First-principles data

compound  symmetry  method  remark  bulk modulus [GPa]  measured
orthorhombic GaBP₂  Pmc2₁  PBEsol  -  117  -
cubic Zr₃N₄  I4̄3d  r2SCAN  -  127  Zr3N4 (cubic (c-Zr3N4), I-43d): bulk modulus = 219 GPa
HfZrTiSiO8  I-4m2  PBE  -  201  -
cubic ordered CdSe₀.₂₅S₀.₇₅  P4̄3m  MACE-MPA-0 (machine-learned potential)  -  48  -
rhombohedral ordered GeTe₀.₅Se₀.₅  R3m  PBEsol  -  47  GeTe0.5Se0.5 (alloy, R3m): bulk modulus = 43 GPa (synchrotron powder XRD in a diamond anvil cell)
triclinic SbAs₃P₄  P1  PET-MAD-S 1.6+D3(BJ) (machine-learned potential)  doubtful: it relaxed to a cell whose proportions differ from the given one's by over 8%  27  -
cubic Cu₃AgI₄  P4̄3m  MACE-MPA-0 (machine-learned potential)  -  35  -
SnW3O8  Immm  PBEsol  -  237  -
orthorhombic CoAgCu₂  Pmm2  MACE-MPA-0 (machine-learned potential)  -  125  -
FePtNi6  Fm-3m  EAM (force field)  -  195  -
monoclinic ordered MgAl₀.₅In₀.₅  P2/m  rev-vdW-DF2  -  42  -
tetragonal SrCuZnGe₂  I4̄m2  PET-OMat-S (machine-learned potential)  -  61  -
trigonal AlWCN  P3m1  PBE  -  211  -
Hf6CoNi3Si6  Cm  SevenNet-l3i5 (machine-learned potential)  -  177  -
monoclinic LaYNb₂O₈  C2  PBEsol  -  141  -
cubic ordered PbTe₀.₂₅S₀.₇₅  Pm3̄m  PBEsol  -  55  -